First-principles data

Task: estimate the GGA-PBEsol result for B2 RuSc (-3% uniaxial strain along [110]).
Answer: mean atomic volume 16 Å3/atom
Measurements on unstrained RuSc (Pm-3m) find a volume of 16.43 Å³/atom (diffraction).

Task: estimate the PET-OMat-S (machine-learned potential) result for tetragonal IrV (+1.5% biaxial strain in the (001) plane).
Answer: frequency of the lowest Γ-point optical mode (negative values denote imaginary frequencies) 152.0 cm^-1

Task: estimate the Stillinger-Weber (force field) result for trigonal ordered Hg₀.₅Zn₀.₅S (P3m1, No. 156).
Answer: bulk elastic modulus 87 GPa

Q: What does GGA-PBE give for monoclinic PdCo₂HfSi₄ (Pm, No. 6) (-1.5% biaxial strain in the (010) plane)?
A: The a-axis lattice constant is 5.910 Å, the lattice parameter b is 3.057 Å, the cell length c is 6.324 Å, the density ρ is 7.703 g/cc, the mean nearest-neighbour distance is 2.376 Å and the smallest first-neighbour distance of silicon is 2.274 Å.